Computed values

## tetragonal Ni<sub>2</sub>GaAl in No. 123, (110)-plane biaxial strain: +1%
PET-MAD-S 1.6 (machine-learned potential) results
volume: 11.9 Å³ per atom

## orthorhombic zinc monoantimonide in No. 61
DFT (PBE) results
volume: 25.6 Å³ per atom
observed: volume = 24.41 Å³/atom (diffraction)

## alpha-sodium disulfide, (0001)-plane biaxial strain: +1.6%
DFT (PBE) results
volume: 23.5 Å³ per atom
observed: unstrained NaS (R-3m): volume = 26.23 Å³/atom (diffraction)

## tetragonal Cs<sub>3</sub>CoBr<sub>5</sub> in No. 140
DFT-LDA results
volume: 34.9 Å³ per atom
observed: volume = 37.39 Å³/atom (diffraction)

## HfSiO4 in Cmmm
PET-MAD-S 1.6 (machine-learned potential) results
volume: 10.1 Å³ per atom
observed: HfSiO4 (I41/amd): volume = 10.73 Å³/atom (diffraction)

## rhombohedral Mg<sub>2</sub>TiSiO<sub>6</sub> in No. 146
DFT (PBE) results
volume: 9.8 Å³ per atom

## monoclinic Ta<sub>2</sub>WC<sub>3</sub> in No. 12, (001)-plane biaxial strain: +1%
DFT (PBEsol) results
volume: 10.8 Å³ per atom

## tetragonal Hf<sub>5</sub>Nb<sub>3</sub>C<sub>8</sub> in No. 123, P4/mmm-ordered, unlike-pair fraction 17%
DFT (PBEsol) results
volume: 11.8 Å³ per atom